Q: What does r2SCAN+rVV10 give for diamond-cubic germanium?
A: The volume is 22.6 Å³/atom.
As measured, it has a volume of 22.64 Å³/atom (298 K, diffraction).

Task: estimate the r2SCAN result for L12 PdCu3 [Pm-3m].
Answer: shear modulus 52 GPa and Young's modulus 142 GPa

Task: estimate the r2SCAN+U result for NiGaCrO4 [P4122].
Answer: energy of formation -2.03 eV/atom

Q: What does AFQMC on cohesion (against r2SCAN+rVV10) give for Cd(NH2)I [Pmma]?
A: The correction by AFQMC to the cohesive energy is -0.06 eV per atom.

Q: What does r2SCAN give for the (210) surface of Ti5RhSb2 [I4/mcm]?
A: The work function is 4.03 eV.

Q: What does r2SCAN+DMFT at 600 K with a fixed double counting give for Co13Ir2 [P-1]?
A: The magnetic ions' share of the states at the poorer edge of the gap by DMFT, taken as 0 if there is no gap or a wide band sets it is 0.00 %.

Task: estimate the r2SCAN result for bixbyite scandium sesquioxide.
Answer: shear modulus 87 GPa and Young's modulus 225 GPa
In experiments on it, the shear modulus is 90.5 GPa (on a polycrystal) and the Young's modulus is 225 GPa (ceramic).

Q: What does r2SCAN give for alpha-lithium aluminium oxide?
A: The shear modulus is 115 GPa and the Young's modulus is 278 GPa.

Task: estimate the HSE06 result for Ba2HOI [P3m1].
Answer: theoretical least direct gap 4.59 eV

Q: What does LAK give for SrP [P-62m]?
A: The net moment is 0.00 μB/atom.

Q: What does r2SCAN give for Cu4MnSe4 [I-42m]?
A: The largest atomic moment is 3.75 μB, the magnetisation is 0.21 T, the size of the spin polarisation at Fermi level is 52 % and the lead of parallel spins over the best other order is 23 meV per magnetic atom.

Q: What does r2SCAN give for Ti2MoGe2 [P4/mbm]?
A: The theoretical band gap is 0.00 eV.

Task: estimate the r2SCAN result for ZrFe3Ge2 [P63/mmc].
Answer: volume 14.6 Å³/atom

Q: What does r2SCAN give for a (230) slab of AgCu2PS4 [Pmn21] (remark: perhaps lowered by a distortion)?
A: The surface energy is 0.29 J/m2.

Task: estimate the r2SCAN result for Fe7Ge4 [Cmcm] (remark: the magnetic order is undecided).
Answer: largest atomic moment 2.80 μB, magnetisation 1.03 T, size of the spin polarisation at Fermi level 60 % and lead of parallel spins over the best other order -1 meV per magnetic atom

Q: What does r2SCAN give for a (110) slab of AgAlTeSe [I212121]?
A: The surface energy is 0.35 J/m2.

Q: What does AFQMC on cohesion (with the RPA's size correction) give for ZnBeSi2N4 [I-4]?
A: The cohesive energy by AFQMC is 5.37 eV per atom and the share of the cohesive energy that comes from correlation is 37 %.

Q: What does AFQMC on cohesion (against r2SCAN) give for CaO [Pm-3m]?
A: The correction by AFQMC to the cohesive energy is -0.20 eV per atom.

Q: What does HSE06 give for Cs2V5O13 [I4mm]?
A: The theoretical least direct gap is 2.48 eV.

Q: What does PBEsol+DMFT at 600 K with a fixed double counting give for Zr2Ir [I4/mcm] (double counting: fixed, bands: pbesol, kelvin: 600)?
A: The magnetic ions' share of the states at the poorer edge of the gap by DMFT, taken as 0 if there is no gap or a wide band sets it is 0.00 %.

Q: What does r2SCAN give for ScMn2Ga5 [I4/mmm]?
A: The energy of formation is -0.37 eV/atom.

Task: estimate the r2SCAN+rVV10 result for BeCdGe2As4 [I-4].
Answer: net moment 0.00 μB/atom

Task: estimate the r2SCAN result for MnAlB [C2/m].
Answer: density 4.93 g/cm³, energy above competing phases 143 meV/atom, cohesive energy 4.53 eV/atom and states at Fermi level 0.05 per eV per atom

Q: What does r2SCAN give for RhPt5 [P4/mmm] (no spin)?
A: The density is 19.85 g/cm³, the cohesive energy is 5.65 eV/atom and the states at Fermi level is 1.785 per eV per atom.

Task: estimate the r2SCAN result for Pm3Nb2N6 [I4/mmm] (remark: 4f moments left out).
Answer: net moment 0.00 μB/atom

Task: estimate the r2SCAN+rVV10 result for a (001) slab of Ta3S2 [I4/mmm].
Answer: work function 3.89 eV

Q: What does HSE06 give for Mn2V3O8 [P63]?
A: The theoretical band gap is 2.34 eV.

Task: estimate the r2SCAN+U result for Na3Fe(CO3)(PO4) [P21/m].
Answer: volume 11.6 Å³/atom
In experiments on it, the volume is 11.76 Å³/atom (diffraction).

Task: estimate the a learned potential (on structures that it relaxed and DFT didn't) result for beta-lithium beryllium silicate (ion: Li, by: vacancy, directions: 1).
Answer: migration barrier for Li by vacancies along the easiest path, by a learned potential 0.48 eV

Task: estimate the r2SCAN result for Al3Si2P3 [R3m].
Answer: theoretical band gap 0.97 eV

Q: What does r2SCAN give for the (11-26) surface of TaNb2B6 [P6/mmm]?
A: The work function is 4.28 eV.

Task: estimate the r2SCAN result for IrSb2 [P21/c].
Answer: theoretical band gap 0.56 eV
Measurements on it find a band gap of 0.98 eV (polycrystal, from high-temperature transport measurements).